First-principles data

At the r2SCAN+U level, CaF$_6$Fe$_2$ (No. 70) (remark: the magnetic order is undecided) shows a magnetic moment of 0.00 μB/atom.
At the r2SCAN+U level, YFeWO6 (Pna21) shows a formation energy of -2.64 eV/atom.
According to r2SCAN+U, Cd$_2$CoFeO$_6$ (No. 14) has a largest atomic moment of 3.11 μB and a magnetisation of 0.78 T.
According to r2SCAN+U, Cl$_6$CoRb$_2$ (No. 225) has a states at Fermi level of 0.696 per eV per atom.
At the r2SCAN meta-GGA level, B$_2$F$_7$Na (No. 148) shows an electronic permittivity by r2SCAN of 1.57.
According to PBE+U, FFeNiO$_4$P (No. 15) has a largest atomic moment of 3.45 μB, a magnetisation of 0.00 T and a lead of parallel spins over the best other order of -11 meV per magnetic atom.
According to r2SCAN+rVV10, NiAs-type CrTe (No. 194) has a formation energy of -0.36 eV/atom.
According to r2SCAN+U, NiO$_4$PRb (No. 33) has a largest atomic moment of 1.69 μB, a magnetisation of 0.00 T and a lead of parallel spins over the best other order of -4 meV per magnetic atom.
At the DFT (PBE) level, AlPt$_2$ (No. 189) shows a theoretical band gap of 0.00 eV.
In experiments on B4Co4U (P42/nmc), the volume is 10.16 Å³/atom (diffraction). At the DFT (PBE) level, B$_4$Co$_4$U (No. 137) shows a volume of 9.7 Å³/atom.
At the HSE06 hybrid DFT level, LuIrS3 (Pnma) shows a theoretical least direct gap of 2.26 eV.
At the r2SCAN meta-GGA level, Br$_4$F$_2$Tl$_2$V (No. 139) shows a strongest hopping in the frontier d bands of 0.035 eV, a spread of the frontier d orbitals' levels of 0.00 eV, a width of the frontier d band of 0.58 eV and a dimensions in which the strong hoppings join the ions of 3.